Simulation summary

| formula | space group | method | remark | result | lab value |
|---|---|---|---|---|---|
| hexagonal cadmium sulphide | - | HSE06 | - | calculated minimum direct band gap 2.18 eV; calculated band-gap energy (incl. SOC) 2.16 eV; volumetric mass density 4.70 g cm⁻³; E_compound − E_competing phases -432 meV atom⁻¹ | band gap 2.42 eV, band gap 2.4 eV (bulk), density 4.82 g/cm³ (hexagonal, 298 K) |
| CaP2Sr2 | Cmc21 | HSE06 | - | calculated minimum direct band gap 2.10 eV; calculated band-gap energy (incl. SOC) 2.10 eV | - |
| Ag2GeMgS4 | Pc | r2SCAN | - | calculated minimum direct band gap 1.88 eV | - |
| monoclinic yttrium oxytungstate | - | HSE06 | - | calculated minimum direct band gap 4.89 eV; calculated band-gap energy (incl. SOC) 4.81 eV | - |
| Ag2BaO2 | I41/amd | HSEsol | - | calculated minimum direct band gap 3.10 eV; volumetric mass density 7.12 g cm⁻³ | - |
| potassium hexafluoroaluminate | Fm-3m | HSE06 | - | calculated minimum direct band gap 8.84 eV | - |
| scandium tellurite | P21/c | HSE06 | - | calculated minimum direct band gap 4.74 eV | - |
| AlDy3S6 | Cmc21 | HSE06 | 4f levels left out | calculated minimum direct band gap 3.19 eV | - |
| BaCd2O3 | Imm2 | r2SCAN | - | calculated minimum direct band gap 1.54 eV | - |
| AsSbTe3 | C2/m | HSE06 | - | calculated minimum direct band gap 0.64 eV | - |
| BiNbO4 | Pnna | HSE06+D3 | - | calculated minimum direct band gap 4.45 eV; volumetric mass density 7.51 g cm⁻³; E_compound − E_competing phases -39 meV atom⁻¹ | BiNbO4 (P-1): band gap 3.36 eV (powder, diffuse reflectance); BiNbO4 (phase not stated): density 7.297 g/cm³ (from XRD lattice parameters) |
| GaSbTe | Pnma | HSE06 | - | calculated minimum direct band gap 1.05 eV | - |